According to DFT-PBEsol, Hf4Si2CN in P-3m1 has a cell volume per atom of 15 Å3/atom.

At the PET-OMat-S (machine-learned potential) level, TaTiSi4 in P2/c ((100) in-plane biaxial strain of -0.75%) shows a cell volume per atom of 14 Å3/atom.

At the MACE-MPA-0 (machine-learned potential) level, MgGeS3 in Pnma shows a cell volume per atom of 19 Å3/atom.

At the DFT-HSE06 level, In4B3P6Sb in R3m shows a cell volume per atom of 20 Å3/atom.

At the MACE-MPA-0 (machine-learned potential) level, HfZrIrCo in F-43m (remark: not the ground state) shows a cell volume per atom of 17 Å3/atom.

According to DFT-PBEsol, InAlPSb in P3m1 has a cell volume per atom of 27 Å3/atom.

At the DFT-PBEsol level, In2AlN3 in P3m1 shows a cell volume per atom of 14 Å3/atom.

According to DFT-HSE06, SnCd3STe3 in P3m1 has a cell volume per atom of 34 Å3/atom.

According to GFN1-xTB (tight binding), BeSe2 in Pnnm (at 4 GPa) has a cell volume per atom of 16 Å3/atom.

At the DFT-r2SCAN level, CaF2 in Fm-3m (+1% uniaxial strain along [111]) shows a cell volume per atom of 13 Å3/atom. Experimentally, unstrained CaF2 (Fm-3m) has a volume of 13.50 Å³/atom (100 K, diffraction).

According to EAM (force field), Ag3Au5Al6 in Amm2 has a cell volume per atom of 17 Å3/atom.

At the DFT-PBEsol level, CaPtP in Pmc21 shows a cell volume per atom of 19 Å3/atom.